Computed values

At the DFT-r2SCAN level, KBaYH6 (F-43m) shows a cell volume per atom of 18 Å3/atom.
At the DFT-r2SCAN level, Nd3TaN4 (C2/c) shows a cell volume per atom of 15 Å3/atom.
At the DFT-r2SCAN level, tantalum hemicarbide (P3m1) shows a cell volume per atom of 14 Å3/atom. Experiment gives Ta2C (P-3m1) a volume of 13.77 Å³/atom (293 K, diffraction).
At the DFT-r2SCAN level, Sr4PbTaN3 (P21) shows a cell volume per atom of 27 Å3/atom.
According to DFT-r2SCAN, TaIr2Ga2 (I4/mmm) has a cell volume per atom of 15 Å3/atom.
At the DFT-r2SCAN level, D019 La3Al shows a cell volume per atom of 31 Å3/atom.
According to DFT-r2SCAN, Al7IrW12O48 (P1) has a cell volume per atom of 16 Å3/atom.
At the DFT-r2SCAN level, LiYb6Cu22 (Fm-3m) shows a cell volume per atom of 15 Å3/atom.
According to DFT-HSE06, Ba2IrNbO6 (P63/mmc) has a cell volume per atom of 14 Å3/atom.
At the DFT-r2SCAN level, CaCd2Si2I6F8 (P-3) shows a cell volume per atom of 30 Å3/atom.
At the r²SCAN+D4 level, Sc4Se3SCl4 (Pm) shows a cell volume per atom of 25 Å3/atom.
At the r²SCAN+rVV10 level, La4LuON4 (C2/m) shows a cell volume per atom of 17 Å3/atom.
At the DFT-r2SCAN level, CuZr8N8S5 (P3m1) shows a cell volume per atom of 15 Å3/atom.
According to r²SCAN+D4, Te3SO12 (P-1) has a cell volume per atom of 12 Å3/atom.
At the DFT-r2SCAN level, 6H-perovskite Ba3ZrIr2O9 shows a cell volume per atom of 14 Å3/atom.
At the DFT-r2SCAN level, RhCu9Al8 (R-3m) shows a cell volume per atom of 14 Å3/atom.
At the DFT-r2SCAN level, Ti2ZnN (Cmcm) shows a cell volume per atom of 13 Å3/atom.
According to r²SCAN+U+rVV10, Fe9O10 (P-1) has a cell volume per atom of 11 Å3/atom.
According to DFT-r2SCAN, PrAl2Si2 (P-3m1) has a cell volume per atom of 21 Å3/atom.
At the DFT-HSE06 level, Mg2Pt2Sc2O9 (P-3c1) shows a cell volume per atom of 11 Å3/atom.
According to r²SCAN+rVV10, ScHf2Ge4VSe12 (C2) has a cell volume per atom of 25 Å3/atom.
At the r²SCAN+U level, FeAl12Mo11O36 (Cm) shows a cell volume per atom of 12 Å3/atom.
At the DFT-r2SCAN level, CoNiAs (Amm2) shows a cell volume per atom of 12 Å3/atom.
At the r²SCAN+rVV10 level, PdPt3Sn4S4 (Pca21) shows a cell volume per atom of 19 Å3/atom.